| Formula | Symmetry | Case | measured | Theory | Remark | Result |
|---|---|---|---|---|---|---|
| monoclinic MoTlOCl4 | C2 | - | - | r²SCAN+rVV10 | - | largest single-site spin moment (m_max) 0.837 Bohr magnetons |
| orthorhombic Y4PtAl3 | Pmm2 | - | - | PBEsol | - | ΔEf -0.62 eV/atom |
| monoclinic cesium bisulfide | P21/m | - | - | vdW-DF2 | doubtful | harmonic average of the effective mass of holes over crystal directions 1.212 m_e |
| orthorhombic Ti4BC | Imma | under 16 GPa pressure | - | r2SCAN | - | density of states within about 0.4 eV of the Fermi energy 0.624 states/eV per atom |
| tetragonal La2Ir3GaSi4 | P-4m2 | under 1.5 GPa pressure | - | SCAN | - | density of states within about 0.2 eV of the Fermi energy 0.598 states/eV per atom |
| rhombohedral Y4Zn3Ga | R-3m | - | - | SevenNet-0 (machine-learned potential) | - | atomic volume 23.0 A^3/atom |
| PdNi2B | Cmcm | -1% biaxial strain in the (001) plane | - | PBEsol | - | density of states within about 0.2 eV of the Fermi energy 0.617 states/eV per atom; energy difference ΔE with respect to the unstrained lattice 1.372 meV/atom; average in-plane normal stress (+ tensile, − compressive) -2.329 GPa |
| MnGe | P6/mmm | - | MnGe (cubic B20 (FeSi type), P213): saturation moment per atom 1 μB (ceramic, high-field magnetisation) | r2SCAN | - | net magnetization 1.10 Bohr magnetons per atom |
| monoclinic Mg2Cr2O7 | C2/m | parallel magnetic moments | - | LDA | - | net magnetization 0.18 Bohr magnetons per atom |
| rhombohedral Sr2CaLaNi8 | R3m | under 8 GPa pressure | - | r2SCAN | - | atomic volume 15.0 A^3/atom |
| cubic Pt7Ni | Fm-3m | -3% uniaxial deformation along [111], cell otherwise fixed | - | r2SCAN | doubtful | energy difference ΔE with respect to the unstrained lattice 17.91 meV/atom; σ (uniaxial, tension positive) -13.16 GPa |
| rhombohedral PbZn4Te5 | R-3m | under 3 GPa pressure | - | PBEsol | - | calculated E_gap 0.00 eV |